Computed values

compound	symmetry	method	volume [Å³/atom]	experiment
PtAu2Sn4	C2/m	r2SCAN+rVV10	22.7	-
Hg3Tl3S	P21/m	r2SCAN meta-GGA	29.0	-
LaMo5O8	P21/c	DFT (PBEsol)	11.3	-
NiSi2Y2Zn	P-6m2	r2SCAN meta-GGA	18.9	-
langasite-type Ba3Fe3O14Si2Ta	-	r2SCAN meta-GGA	14.5	-
digold trioxide (Au2O3)	Fdd2	r2SCAN meta-GGA	13.2	volume = 12.95 Å³/atom (diffraction)
RhScSi2	Pnma	r2SCAN meta-GGA	15.1	volume = 15.06 Å³/atom (diffraction)
Sr5Nb4O15	P-3c1	r2SCAN meta-GGA	13.3	volume = 13.30 Å³/atom (293 K, diffraction)
B3InO6	Pca21	r2SCAN meta-GGA	8.3	-
Ca2CrFeO5	Pnma	r2SCAN+U	12.2	-
Cl8Mn2Na3	P-1	r2SCAN+U+rVV10	22.9	-
BiSc4Te3	R-3m	r2SCAN meta-GGA	25.9	-
molybdenum sesquioxide (Mo2O3)	R-3c	r2SCAN+U	12.0	-
GaGeO3	P-31m	r2SCANh	12.3	-
NbMo4	R-3m	r2SCAN meta-GGA	16.0	-
Bi2CoFeO6	R3	r2SCAN meta-GGA	11.7	-
OSc2Tl2Y2	I4/mmm	r2SCAN meta-GGA	22.2	-
Bi10Te3	R-3m	HSE06+D3	33.0	-
Ti2MoPb	P4/mmm	r2SCAN meta-GGA	17.8	-
Pd4Sc3Ti	P4/mmm	r2SCAN meta-GGA	17.4	-
tungstic oxide (WO3)	P4/nmm	r2SCAN meta-GGA	14.0	volume = 13.83 Å³/atom (diffraction)
η-Fe3NNb3	-	r2SCAN meta-GGA	13.4	-
LiO6Si2V clinopyroxene	C2/c	r2SCAN+U	10.4	volume = 10.33 Å³/atom (293 K, diffraction)
Co6GaMn5	P-3m1	r2SCAN meta-GGA	11.6	-
ZnCN2	I-4m2	r2SCAN+rVV10	12.8	ZnCN2 (I-42d): volume = 13.16 Å³/atom (293 K, diffraction)
Ag2CdSiTe4	I-4	r2SCAN meta-GGA	31.6	-
caesium zirconate (Cs2ZrO3)	Cmcm	PBE0	21.8	-
O19Os6Sr4	I23	r2SCAN meta-GGA	13.5	-
YTe3	Cmcm	rev-vdW-DF2	29.9	-
AuMoTi2	P4/mmm	r2SCAN meta-GGA	16.2	-
Ba3Gd2O5(O2)	C2/m	r2SCAN meta-GGA	18.4	-
K6Si10O23	Amm2	r2SCAN meta-GGA	15.1	-